Calculated properties

Crystal	Symmetry	System	measured	Functional	Remark	Result
B1 BaTe	-	-	volume = 42.62 Å³/atom (diffraction)	rev-vdW-DF2	-	average volume per atom 42.8 Å^3/atom
siderite (FeCO<sub>3</sub>)	-	-	ordered moment = 5 μB (calcite type, for Fe, neutron diffraction)	MS2	-	Fe spin magnetic moment m<sub>s</sub> 0.00 μB
rutile SnO2	P42/mnm	-	band gap = 3.5 eV (n-type electrode)	HSE	-	theoretical E<sub>g</sub> 2.94 eV
In	I4/mmm, no. 139	-	longitudinal speed of sound = 2460 m/s, or 2.46 km/s (tetragonal, 293 K), transverse speed of sound = 710 m/s (A6 (tetragonal)), Debye temperature = 109 K (tetragonal)	vdW-DF3-opt2	-	longitudinal sound speed 2.60 km/s; shear-wave speed 1.01 km/s; T<sub>Debye</sub> 109 K
ferroelectric LiTaO<sub>3</sub>	-	-	formation enthalpy = -1419.2 kJ/mol (hexagonal, 298 K)	GGA-PBE	-	formation energy from the elements -2.71 eV per atom
D024 TiNi<sub>3</sub>	-	-	-	HSE06+D3	-	elastic stiffness constant C<sub>33</sub> 446 GPa; elastic stiffness constant C<sub>44</sub> 105 GPa; elastic stiffness constant C<sub>66</sub> 132 GPa
RbBiGeS<sub>4</sub>	P2<sub>1</sub>/c, no. 14	-	-	vdW-DF3-opt2	-	a 6.582 Å; b 6.762 Å; c 17.733 Å; lattice parameter β 108.29 deg
B2 ScIr	Pm-3m, no. 221	-	volume = 16.48 Å³/atom (diffraction)	optB86b-vdW	-	average volume per atom 16.5 Å^3/atom
brucite Mg(OH)2	P-3m1	-	-	PBE+D3	the highest polar mode's	zone-center TO phonon frequency 3722 cm^-1
Nb<sub>2</sub>CAs MAX phase	-	-	-	r2SCAN+rVV10	the same as without the splitting, since it is a metal in r²SCAN+rVV10	NAC-corrected ω<sub>max</sub> at Γ 606 cm^-1
HgF<sub>2</sub>	Fm-3m, no. 225	-	a = 5.54 Å (fluorite type)	revTPSS	-	a 5.569 Å
O3-lithium cobalt oxide	-	-	bulk modulus = 149.2 GPa	MS2	-	bulk modulus B<sub>0</sub> 163 GPa
β-NaBH<sub>4</sub>	P4<sub>2</sub>/nmc, no. 137	-	-	GGA-PBE	-	average volume per atom 9.3 Å^3/atom
antifluorite Be<sub>2</sub>B	Fm-3m, no. 225	-	bulk modulus = 126 GPa (ceramic, ultrasonic velocity)	LAK	-	bulk modulus B<sub>0</sub> 150 GPa
AgIO<sub>3</sub>	Pca2<sub>1</sub>, no. 29	-	volume = 15.94 Å³/atom (diffraction)	r²SCAN	-	average volume per atom 15.6 Å^3/atom
CaMg2Bi2	P-3m1	-	volume = 29.76 Å³/atom (diffraction)	rVV10	-	average volume per atom 30.8 Å^3/atom
EuCd<sub>2</sub>P<sub>2</sub>	P-3m1, no. 164	on the r2SCAN structure	band gap = 1.23 eV (4 K, infrared transmission edge)	HSE	-	theoretical E<sub>g</sub> 0.93 eV
TlCl	Pm-3m	-	bulk modulus = 23.6 GPa	HSE	-	bulk modulus B<sub>0</sub> 23 GPa
layered perovskite Sr<sub>2</sub>TiO<sub>4</sub>	-	-	-	HSE	the highest of several in any direction	longitudinal optical phonon frequency at the Γ point 729 cm^-1
cementite (Fe3C)	Pnma	-	-	optB86b-vdW	-	elastic stiffness constant C<sub>33</sub> 294 GPa; elastic stiffness constant C<sub>44</sub> 19.7 GPa; elastic stiffness constant C<sub>66</sub> 138 GPa
AlN	F-43m	-	AlN (P63mc): formation enthalpy = -76.1 kcal/mol (298 K, dissociation pressure)	OFR2	-	formation energy from the elements -1.48 eV per atom
double perovskite Sr<sub>2</sub>InNbO<sub>6</sub>	P2<sub>1</sub>/c, no. 14	-	-	PBE+D3	-	electronic dielectric constant 4.72
Ba<sub>2</sub>V<sub>4</sub>Te<sub>3</sub>O<sub>18</sub>	C2/c, no. 15	-	-	optB86b-vdW	-	theoretical smallest valence-to-conduction band separation at the same k-point 2.84 eV
GdSi	Pnma	-	-	BEEF-vdW, with its ensemble's spread	-	formation energy from the elements -0.77 eV per atom
Fe2P	P-62m	-	saturation moment per atom = 0.9567 μB (hexagonal Fe2P type, magnetisation)	revTPSS	-	net spin moment 0.99 μ_B/atom
zinc-blende BP	F-43m, no. 216	-	C44 = 160 GPa (293 K)	r2SCAN+rVV10	-	elastic stiffness constant C<sub>33</sub> 362 GPa; elastic stiffness constant C<sub>44</sub> 198 GPa; elastic stiffness constant C<sub>66</sub> 198 GPa
C40 CrSi<sub>2</sub>	P6<sub>2</sub>22, no. 180	-	volume = 12.02 Å³/atom (diffraction)	optB86b-vdW	-	average volume per atom 11.8 Å^3/atom
chalcopyrite ZnGeAs<sub>2</sub>	-	on the r2SCAN structure	band gap = 1.15 eV	HSE06 with spin-orbit coupling	-	theoretical E<sub>g</sub> 0.95 eV
filled skutterudite LaFe<sub>4</sub>Sb<sub>12</sub>	-	-	-	r2SCAN0	-	Fe spin magnetic moment m<sub>s</sub> 2.48 μB
stibiocolumbite (NbSbO<sub>4</sub>)	-	-	-	GGA-PBE	-	formation energy from the elements -2.11 eV per atom
rock-salt CaSe	Fm-3m, no. 225	-	static permittivity = 7.8	HSE	-	ε(0) 11.0
B3 AlP	-	-	-	PBE+D3	-	average volume per atom 20.3 Å^3/atom